Calculated properties

At the AM05 level, ordered Sr0.5Ca0.5AgAs (space group P-3m1, no. 164) shows a calculated E_gap of 0.0 eV.

According to DFT (PBEsol), Ba2ScBiN6 (space group P4/mmm, no. 123) (1 + 1 superlattice) has a ΔEf of 0.4 eV atom⁻¹.

According to r2SCAN meta-GGA, Mg2Zn2Cd2S4TeSe (space group Cm) (2 + 2 superlattice) has a me* of 0.19 mₑ.

According to PET-MAD-S 1.6 (machine-learned potential), NbAsP (space group P2/c) (2 + 2 superlattice) has a ΔEf of -0.7 eV atom⁻¹.

According to r2SCAN meta-GGA, ordered Cs0.5Na0.5ZnAs0.5P0.5 (space group Pm, no. 6) (2 + 2 superlattice) has a directionally averaged hole effective mass (harmonic mean) of 0.444 mₑ.

According to r2SCAN meta-GGA, Pt2Mg3Ag3 (space group R-3m, no. 166) (1 + 1 superlattice) has a crystallographic density Dx of 9.774 g/cm³, a mean nearest-neighbor separation of 2.833 angstrom, an a-axis lattice constant of 5.816 angstrom, a unit cell dimension c of 13.69 angstrom, a mean bond length at the Ag site for 12-fold coordination of 2.870 angstrom and a mean bond length at the Mg site for 12-fold coordination of 2.870 angstrom.

According to DD-RSH-CAM, ordered ZnS0.5Se0.25Te0.25 (space group I-4, no. 82) has a median energy of optical transitions of 6.759 eV.

According to HSE06 hybrid DFT, Ni4Au (space group Immm, no. 71) (remark: doubtful: it includes the strain energy of another functional's geometry) has a ΔEf of 0.0 eV atom⁻¹.

At the PET-OMat-S (machine-learned potential) level, La2Ni2Au (space group Cmmm) shows a bulk modulus B of 71 GPa.

According to r2SCAN meta-GGA, ordered Cr3Sn0.5Ge0.5 (space group P-3m1, no. 164) (2 + 2 superlattice) has an average DOS within approximately ±0.4 eV of the Fermi level of 0.994 states/eV per atom.

According to PET-OMat-S (machine-learned potential), Bi-I has a volume per atom of 37 Å^3/atom. When it is measured, the volume is 35.39 Å³/atom (diffraction).

According to DFT (PBEsol), HfMn2Co2Zn (space group P-4m2, no. 115) (2 + 2 superlattice) has an average DOS within approximately ±0.4 eV of the Fermi level of 1.105 states/eV per atom, a near-EF spin polarization of -4.76 %, a Voigt–Reuss–Hill shear modulus of 69.17 GPa, an E_Hill of 185.1 GPa, a maximum local spin moment of 1.104 Bohr magnetons and a polycrystalline Poisson's ratio ν (Hill average) of 0.338.